Computed values

With HSE06@PBE, we obtain for a neutral native Mo interstitial in Mo2SBr2 (space group #63) (supercell of 30 atoms) a calculated largest gap near EF of 1.232 eV and a calculated E_LUMO − E_HOMO of 1.232 eV. Measurements on Mo2SBr2 (Cmcm) find a band gap of 1.64 eV (single crystal, direct, freshly cleaved bulk crystal surface, p-type, scanning tunneling spectroscopy). Calculations on a neutral Sc vacancy (6-fold site) in Sc3C2F (space group P-3m1) (24-atom cell) with r²SCAN yield a calculated largest gap near EF of 0.350 eV and a calculated E_LUMO − E_HOMO of 0.000 eV. Calculations on neutral antisite Y on the La sublattice in LaYO3 (space group #156) (supercell of 30 atoms) with vdW-DF yield a calculated largest gap near EF of 4.045 eV and a calculated E_LUMO − E_HOMO of 4.045 eV. With HSE06, we obtain for neutral antisite In on the Ga sublattice in In3GaP2As2 (space group #6) (supercell of 32 atoms) a calculated largest gap near EF of 0.879 eV and a calculated E_LUMO − E_HOMO of 0.879 eV. Calculations on NiSb2O4 (space group #135) with PBE (remark: not the ground state) yield a calculated largest gap near EF of 0.468 eV and a calculated E_LUMO − E_HOMO of 0.468 eV. With HSE03, we obtain for vacancy-ordered double perovskite Rb2SnBr6 (space group #225) a calculated largest gap near EF of 2.221 eV and a calculated E_LUMO − E_HOMO of 2.140 eV. With PBE0@PBE, we obtain for Cd4HgTe5 (space group #8) a calculated largest gap near EF of 1.473 eV and a calculated E_LUMO − E_HOMO of 1.473 eV. Experiment gives Cd4HgTe5 (alloy, F-43m) a band gap of 1.05 eV (300 K, optical transmission). With HSE06@PBE, we obtain for N incorporated on the O sublattice in scheelite-type ZrSiO4 (12.5% N-doped) a calculated largest gap near EF of 2.885 eV, a calculated E_LUMO − E_HOMO of 2.674 eV, a net spin magnetic moment per cell of 1 μB and a highest spin moment of any atom of 0.271 μB. Experimentally, undoped ZrSiO4 (I41/amd) has a band gap of 7.1 eV (estimate from synchrotron-excited luminescence spectra). With HSE06, we obtain for a neutral Mg vacancy in wurtzite MgTe (space group P63mc) (36-atom cell) a calculated largest gap near EF of 2.554 eV, a net spin magnetic moment per cell of 2 μB and a highest spin moment of any atom of 0.300 μB. In experiments on undoped MgTe (β, wurtzite, P63mc), the band gap is 3.49 eV (direct). With HSEsol, we obtain for MoSeTe (space group #187) a calculated largest gap near EF of 0.996 eV and a calculated E_LUMO − E_HOMO of 0.996 eV. With HSE06@PBE, we obtain for neutral antisite Si on the Ge sublattice (4-fold site) in SnGe4SiN8 (space group #12) (supercell of 28 atoms) a calculated largest gap near EF of 2.404 eV and a calculated E_LUMO − E_HOMO of 2.404 eV. With RPBE+D3, we obtain for a neutral vacancy on the Bi sublattice in a sheet of CdBiO2Cl (supercell of 20 atoms) a calculated largest gap near EF of 2.393 eV and a calculated E_LUMO − E_HOMO of 0.046 eV. With PBE, we obtain for a neutral P vacancy (next to 1 Cd, 4 Li and 3 Zn) in Li2CdZnP2 (space group R3m) (24-atom cell) a calculated largest gap near EF of 0.209 eV and a calculated E_LUMO − E_HOMO of 0.000 eV. Calculations on In2Ga2SSe3 (space group #156) with vdW-DF-cx yield a calculated largest gap near EF of 0.402 eV and a calculated E_LUMO − E_HOMO of 0.402 eV. Calculations on a neutral vacancy on the Al sublattice (6-fold site) in CuAl5S8 thiospinel (supercell of 28 atoms) with HSEsol (remark: doubtful: the moment doesn't fit the electron count, so bands are partly filled on this k-mesh) yield a calculated largest gap near EF of 1.649 eV, a calculated E_LUMO − E_HOMO of 0.000 eV, a net spin magnetic moment per cell of 1.5 μB and a highest spin moment of any atom of 0.323 μB. Calculations on GaAlSb2 (space group #6) with HSE06@PBE yield a calculated largest gap near EF of 1.023 eV and a calculated E_LUMO − E_HOMO of 1.023 eV. With PBEsol, we obtain for neutral antisite Si on the Ge sublattice in SiGe (space group #51) (supercell of 32 atoms) a calculated largest gap near EF of 0.303 eV and a calculated E_LUMO − E_HOMO of 0.303 eV. In the lab, Si0.5Ge0.5 (alloy, amorphous) shows an optical gap of 1.43 eV (film, hydrogenated a-Si,Ge:H, about 50 at.% Ge, magnetron sputtered, Tauc plot). With HSEsol, we obtain for WMoSe2Te2 (space group P3m1) a calculated largest gap near EF of 0.953 eV and a calculated E_LUMO − E_HOMO of 0.953 eV. With PBE, we obtain for Pb incorporated on the Na sublattice in NaLiTaNbO6 (space group #146) (1/4 substitution) a calculated largest gap near EF of 2.330 eV and a calculated E_LUMO − E_HOMO of 0.000 eV. With HSE06@PBE, we obtain for a neutral Te vacancy (site 5 of 5) in Sb4SeTe5 (space group P1) (30-atom cell) a calculated largest gap near EF of 0.680 eV and a calculated E_LUMO − E_HOMO of 0.680 eV. Calculations on Sr incorporated on the Ba sublattice in BaZnOS (space group #63) (1/8 substitution) with PBEsol yield a calculated largest gap near EF of 2.180 eV and a calculated E_LUMO − E_HOMO of 2.180 eV. When undoped BaZnOS (Cmcm) is measured, the optical gap is 3.9 eV (give or take 0.3, at an unstated temperature, by diffuse-reflectance spectroscopy). Calculations on GeSiO4 (space group #14) with HSE06@PBE yield a calculated largest gap near EF of 4.575 eV and a calculated E_LUMO − E_HOMO of 4.575 eV. With r²SCAN, we obtain for InAl2N3 (space group #8) a calculated largest gap near EF of 2.518 eV and a calculated E_LUMO − E_HOMO of 2.518 eV. With PBE, we obtain for rutile SnO2 (space group P42/mnm) (under +3% of biaxial strain in the (001) plane) a calculated largest gap near EF of 0.782 eV and a calculated E_LUMO − E_HOMO of 0.782 eV. Experiment gives SnO2 (P42/mnm) a band gap of 3.5 eV (n-type electrode).